Computed values

## Y2O2(SeO3) [P-1], (001)-oriented surface
G0W0@r2SCAN, with the vacuum from r2SCAN results
G0W0 ionization potential: 7.41 eV
electron affinity from one-shot GW: 1.08 eV

## (001)-oriented TlInBr4Cl2 surface [C2]
band alignment in G0W0 (on r2SCAN's bands) results
G0W0 ionization potential: 8.87 eV
EA (G0W0, most stable surface): 5.39 eV

## (100)-oriented BiZnO2Cl surface [P4mm]
band alignment in G0W0 (on r2SCAN's bands) results
G0W0 ionization potential: 7.54 eV
EA (G0W0, most stable surface): 3.97 eV

## (10-10)-oriented ZnO surface
band alignment in G0W0 (on r2SCAN's bands) results
G0W0 ionization potential: 7.53 eV
EA (G0W0, most stable surface): 4.63 eV
experiment: ionisation energy = 7.82 eV ((10-10) face), electron affinity = 4.6 eV (single crystal, (10-10) face, sputtered and annealed, extrapolated to time zero after annealing, ARUPS)

## (11-20)-oriented ordered BeTe0.25Se0.75 surface [P3m1]
band alignment in G0W0 (on r2SCAN's bands) results
G0W0 ionization potential: 5.99 eV
EA (G0W0, most stable surface): 2.53 eV

## AgSnF7 [P-1], (001) surface
band alignment in G0W0 (on r2SCAN's bands) results
G0W0 ionization potential: 11.58 eV
EA (G0W0, most stable surface): 7.09 eV

## (102)-oriented defect chalcopyrite ZnGa2Se4 surface [I-4], atoms: as cut
band alignment in G0W0 (on r2SCAN's bands) results
G0W0 ionization potential: 6.66 eV
electron affinity from one-shot GW: 3.71 eV

## TlInO2Cl2 [P2/c], (010) surface
band alignment in G0W0 (on r2SCAN's bands) results
G0W0 ionization potential: 8.74 eV
EA (G0W0, most stable surface): 5.85 eV

## (100)-oriented orthorhombic GeS surface [Pnma]
band alignment in G0W0 (on r2SCAN's bands) results
G0W0 ionization potential: 5.57 eV
electron affinity from one-shot GW: 3.71 eV
experiment: GeS (Pnma): electron affinity = 4.11 eV (photoemission ionisation energy minus band gap); GeS (orthorhombic (GeS-type, Pnma)): ionisation energy = 5.7 eV (photoemission)

## (01-12)-oriented Sc4O4SeS surface [P-3m1]
band alignment in G0W0 (on r2SCAN's bands) results
G0W0 ionization potential: 5.71 eV
EA (G0W0, most stable surface): 2.83 eV

## (102)-oriented Zn2GeSe4 surface [I-42m]
band alignment in G0W0 (on r2SCAN's bands) results
G0W0 ionization potential: 7.16 eV
electron affinity from one-shot GW: 4.26 eV

## (001)-oriented HgGa2SeS3 surface [P2]
band alignment in G0W0 (on r2SCAN's bands) results
G0W0 ionization potential: 7.72 eV
EA (G0W0, most stable surface): 5.14 eV